* marinite Li2MnS2O8: r2SCAN largest spin moment on one atom 4.600 μB; vs lab value: ordered moment 4.59 μB (for Mn, 1.85 K, neutron powder diffraction)
* K3Na3Au6As4 [Cm]: PET-OMat-S (machine-learned potential) formation energy -0.44 eV per atom
* Sc5Al2P7 [C2/m], ε_biax = +1% in the (010) plane: PET-OMAD-S (machine-learned potential) volume 17.9 Å³ per atom
* HfO2 [P42/nmc]: LDA lowest optical phonon at the zone centre (negative if imaginary) 108.0 cm⁻¹